formula & space group & experiment & functional & shear modulus [GPa] & Young's modulus [GPa] \\
\hline
Zr2MoO6 & P-1 & - & r2SCAN+U & 107 & 279 \\
orthorhombic Cs$_6$TeS & Imm2 & - & r2SCAN+rVV10 & 3 & 8 \\
Ni4Pd & R-3m & - & r2SCAN+rVV10 & 96 & 251 \\
cubic manganese mononitride (MnN) & F$\bar{4}$3m & - & r²SCAN & 38 & 106 \\
tetragonal Re$_3$Be$_4$B$_4$ & I4/mmm & - & r²SCAN & 107 & 284 \\
rhombohedral C$_{69}$N$_4$ & R3 & - & r2SCAN+rVV10 & 116 & 279 \\
anti-Ruddlesden-Popper Ca$_4$Sb$_2$O & I4/mmm & - & r2SCAN+rVV10 & 38 & 93 \\
cubic La$_4$Sb$_3$As & Pm$\bar{3}$m & - & r2SCAN+rVV10 & 36 & 89 \\
orthorhombic NiCr$_2$GeO$_6$ & Pnma & - & r2SCAN+U & 80 & 206 \\
orthorhombic lithium aluminum hydride (LiAlH$_4$) & P2$_1$2$_1$2 & - & r²SCAN & 28 & 69 \\
Cr5CoGa3 & I4mm & - & PBEsol & 101 & 257 \\
Ge3N4 & R-3m & Ge3N4 (Fd-3m): shear modulus 188 GPa (laser ultrasonics) & r²SCAN & 75 & 178 \\